{"formula": "trigonal iron zirconium chloride (FeZrCl₆)", "sg": "P-31c", "xc": "r2SCAN+rVV10", "volume [Å³/atom]": 24.5, "experiment": "volume = 25.20 Å³/atom (diffraction)"}
{"formula": "hexagonal Fe₄BP", "sg": "P-6", "xc": "DFT-r2SCAN", "formation energy [eV/atom]": -0.27}
{"formula": "tetragonal ytterbium yttrium arsenide (YbYAs)", "sg": "I4/mmm", "xc": "DFT-r2SCAN", "density [g/cm³]": 7.25, "energy above competing phases [meV/atom]": 170, "cohesive energy [eV/atom]": 4.05, "states at Fermi level [per eV per atom]": 0.76}
{"formula": "hexagonal potassium iridium boride (KIrB)", "sg": "P6₃/mmc", "xc": "DFT-r2SCAN", "calculated band gap [eV]": 0.00}
{"formula": "Cs2Cd3Te4", "sg": "Ibam", "xc": "DFT-PBE", "density [g/cm³]": 5.05, "cohesive energy [eV/atom]": 2.22, "experiment": "Cs2Cd3Te4 (phase not stated): density = 5.54 g/cm³"}
{"formula": "monoclinic Ba₅Te₃I₄", "sg": "C2/m", "xc": "DFT-r2SCAN", "formation energy [eV/atom]": -2.02}
{"formula": "rhombohedral rubidium barium molybdenum oxide (Rb₂BaMo₂O₈)", "sg": "R-3m", "xc": "r2SCAN+rVV10", "formation energy [eV/atom]": -2.54}
{"formula": "hexagonal lutetium nickel germanide (Lu₂NiGe₃)", "sg": "P6/mmm", "xc": "DFT-r2SCAN", "formation energy [eV/atom]": -0.69}
{"formula": "brannerite-type UTi₂O₆", "xc": "DFT-PBE", "volume [Å³/atom]": 12.6, "experiment": "volume = 12.45 Å³/atom (diffraction)"}
{"formula": "cubic K₂ReBr₆", "xc": "HSE06+D3", "net magnetic moment [μB/atom]": 0.00}
{"formula": "trigonal LiMg₂PS", "sg": "P3m1", "xc": "DFT-r2SCAN", "formation energy [eV/atom]": -1.11}
{"formula": "trigonal Cr₂CBr₂", "sg": "P-3m1", "xc": "r2SCAN+rVV10", "net magnetic moment [μB/atom]": 0.00}
{"formula": "hexagonal potassium cadmium antimonide (KCdSb)", "sg": "P-6m2", "xc": "HSEsol", "volume [Å³/atom]": 34.6}
{"formula": "CaMg5N4", "sg": "P-3m1", "xc": "HSE06, on the structure from r2SCAN", "electronic permittivity in HSE06": 4.93}
{"formula": "orthorhombic ordered LiBr₀.₂Cl₀.₈", "sg": "Cmc2₁", "xc": "DFT-PBE", "volume [Å³/atom]": 21.9}
{"formula": "hexagonal intermetallic Ba₃Ag", "sg": "P6₃/mmc", "xc": "DFT-r2SCAN", "density [g/cm³]": 3.83, "cohesive energy [eV/atom]": 2.31, "states at Fermi level [per eV per atom]": 1.23}
{"formula": "cubic intermetallic VFe₂Co", "sg": "F-43m", "xc": "DFT-r2SCAN", "net magnetic moment [μB/atom]": 1.44}
{"formula": "monoclinic titanium niobium oxide (TiNb₂O₇)", "sg": "Cm", "xc": "DFT-r2SCAN", "volume [Å³/atom]": 13.4}
{"formula": "tetragonal B₄O₄F₄", "sg": "I4/mmm", "xc": "an optimally tuned hybrid (PBE-based)", "calculated excess of the least direct gap over the band gap, by the optimally tuned hybrid [eV]": 0.03, "tuned share of exact exchange at short range [%]": 48.7, "spread of the Wannier function that it's tuned on [Å²]": 4.39}
{"formula": "cementite-type Cr₃C", "xc": "DFT-r2SCAN", "density [g/cm³]": 7.16, "energy above competing phases [meV/atom]": 113, "cohesive energy [eV/atom]": 4.41, "states at Fermi level [per eV per atom]": 0.60}
{"formula": "Sr2CrCl6", "sg": "C2/m", "xc": "r2SCAN+rVV10", "formation energy [eV/atom]": -2.40}
{"formula": "zinc-blende BP", "xc": "DFT-HSE06", "formation energy [eV/atom]": -0.49, "experiment": "formation enthalpy = -27.6 kcal/mol (cubic, 298 K)"}
{"formula": "Ta5B3N", "sg": "Cmcm", "xc": "DFT-r2SCAN", "formation energy [eV/atom]": -0.84}
{"formula": "triclinic Ir₃Te₂I₅", "sg": "P-1", "xc": "r2SCAN+rVV10", "density [g/cm³]": 8.06, "energy above competing phases [meV/atom]": 56, "cohesive energy [eV/atom]": 3.69}